{"formula": "ordered In₀.₈Al₀.₂P₀.₂Sb₀.₈", "sg": "P4mm", "case": "P = 2 GPa", "xc": "DFT-PBEsol", "lattice constant a [angstrom]": 3.894, "c lattice constant [angstrom]": 16.34, "mass density [g/cm^3]": 6.730, "nearest-neighbor distance averaged over all atoms [angstrom]": 2.857, "min. Al–1NN distance [angstrom]": 2.899, "longest center-to-vertex distance in the Al coordination polyhedron [angstrom]": 3.411}
{"formula": "GaBAsSb", "sg": "P3m1", "xc": "MACE-MPA-0 (machine-learned potential)", "frequency of the lowest Γ-point optical mode (negative values denote imaginary frequencies) [cm^-1]": 48.04}
{"formula": "Mn6GeSi", "sg": "P4/mmm", "xc": "DFT (LDA)", "remark": "not the ground state", "calculated VBM–CBM gap [eV]": 0.00}
{"formula": "ordered Ti₅Ge₂.₅Si₀.₅", "sg": "Amm2", "case": "+2% (100) biaxial strain", "xc": "DFT-PBEsol", "density of states within about 0.4 eV of the Fermi energy [states/eV per atom]": 0.727, "E(ε) − E(0) [meV/atom]": 13.52, "direction-averaged in-plane stress σip (positive for tension) [GPa]": 6.884}
{"formula": "Ga5P2As3", "sg": "I-4m2", "case": "+0.5% uniaxial strain along [100]", "xc": "GFN1-xTB (tight binding)", "average volume per atom [Å³/atom]": 23.4}
{"formula": "ordered Mg₀.₅Zn₀.₅WO₄", "sg": "P2", "case": "+2.4% [001] uniaxial strain", "xc": "DFT-PBEsol", "longest center-to-vertex distance in the Zn coordination polyhedron [angstrom]": 2.169, "avg. transverse strain εT [%]": -0.738}
{"formula": "NaPb", "sg": "P4/mmm", "experiment": "NaPb (I41/acd): volume 31.04 Å³/atom (diffraction)", "xc": "DFT-r2SCAN", "average volume per atom [Å³/atom]": 27.7}
{"formula": "BeY₃PS₄", "sg": "P-43m", "xc": "PBE0@PBE", "calculated VBM–CBM gap [eV]": 3.32}